Formula	Space group	Case	Theory	Remark	Result	lab value
trigonal calcium iodide	P3̄m1, trigonal	-	vdW-DF3-opt2	-	lattice constant a 4.438 Å; lattice constant c 6.906 Å	a = 4.489, c = 6.964 Å (hexagonal)
monoclinic copper germanium sulfide	-	-	PBE0	-	volume 18.6 Å³/atom	-
rock-salt ytterbium monosulfide	-	-	r2SCAN+D3	-	lattice constant a 5.518 Å	a = 5.68 Å
L12 Pd₃Fe	-	-	PBE0	-	spin moment of Fe 3.85 μB; spin moment of Pd 0.35 μB	ordered moment 2.72 μB (Cu3Au type, for Fe, ordered state), ordered moment 0.35 μB (AuCu3 type, for Pd)
VNaSi₂O₆ pyroxene	-	-	rVV10	-	spin moment of V 1.44 μB	-
B20 cobalt monosilicide	P2₁3, cubic	-	r2SCAN+D3	-	volume 10.4 Å³/atom	-
dioptase (CuSiO₃·H₂O)	-	-	r2SCANh	-	elastic constant C33 181 GPa; elastic constant C44 45.9 GPa; elastic constant C66 44.0 GPa	-
SmScO3	Pnma	on the r2SCAN structure	HSE06	4f levels left out	calculated band gap 6.21 eV	SmScO3 (Pnma): optical gap 5.55 eV (from extrapolating the direct absorption edge, at an unstated temperature, by spectroscopic ellipsometry, on a film)
K3YF6	P21/c	-	HSEsol	the highest polar mode's	TO phonon at Γ 420 cm⁻¹	-
cubic Fe₄PrP₁₂	Im3̄, cubic	-	HSE06	-	isotropic shear modulus 133 GPa; isotropic Young's modulus 315 GPa; isotropic Poisson's ratio 0.188; elastic constant C11 355 GPa; elastic constant C12 75.5 GPa; elastic constant C13 75.5 GPa	-
B1 lead selenide	-	-	r2SCAN	-	elastic constant C44 18.2 GPa; elastic constant C66 18.2 GPa	C44 15.53 GPa (cubic, single crystal, 298 K)
cubic Laves phase Cr₂Zr	-	-	PBEsol	-	isotropic shear modulus 56.5 GPa; isotropic Young's modulus 154 GPa; isotropic Poisson's ratio 0.367; elastic constant C11 265 GPa; elastic constant C12 159 GPa; elastic constant C13 159 GPa	-
monazite cerium phosphate	-	-	LAK	-	lattice constant a 6.523 Å; lattice constant b 7.086 Å; lattice constant c 8.271 Å; cell angle β 126.31 degrees	b = 7.016 Å (diffraction, on the paper's own axes)
CsDyCdSe3	Cmcm	-	revPBE+D3	-	lattice constant a 4.204 Å; lattice constant b 15.921 Å; lattice constant c 10.993 Å	a = 4.242, b = 15.827, c = 11.083 Å (153 K, diffraction, on the paper's own axes)
double perovskite NbInCa₂O₆	-	-	r2SCAN+D4	-	formation energy -2.95 eV/atom	-
cubic lithium hydride	Fm3̄m, cubic	-	r2SCAN+D3	-	TO phonon at Γ 651 cm⁻¹	zone-centre TO phonon 584 cm⁻¹ (table mostly at 300 K)
MgAl2O4 spinel	Fd-3m	-	r2SCAN0	-	elastic constant C33 301 GPa; elastic constant C44 162 GPa; elastic constant C66 162 GPa	C44 157.58 GPa (spinel, single crystal, 298 K)
FeSiO3	Pbca	-	PBE0, Reuss's bound, as under hydrostatic pressure	-	bulk modulus 74 GPa	bulk modulus 101 GPa (295 K, Voigt-Reuss-Hill average of measured elastic constants)
orthorhombic lithium copper vanadate	Imma, orthorhombic	-	r2SCANh	-	lattice constant a 5.618 Å; lattice constant b 5.734 Å; lattice constant c 8.753 Å	a = 5.662, c = 8.758 Å (orthorhombic, Imma setting, diffraction, on the paper's own axes)
1T-titanium ditelluride	-	-	HSE06	-	formation energy -0.83 eV/atom	formation enthalpy -50.9 kcal/mol, or -0.736 eV/atom
L12 SnPd₃	-	-	r2SCAN, corrected for spin-orbit coupling	-	formation energy -0.49 eV/atom	-
BiMg2VO6	Pnma	-	PBE0	-	calculated least direct gap 5.42 eV	-
orthorhombic Cd₃Cs₂Te₄	Ibam, orthorhombic	on the r2SCAN+rVV10 structure	B3LYP	-	calculated band gap 2.81 eV	band gap 2.45 eV (direct)
hexagonal AlSc₂	P6₃/mmc, hexagonal	-	optB88-vdW	-	magnetic moment 0.00 μB/atom	-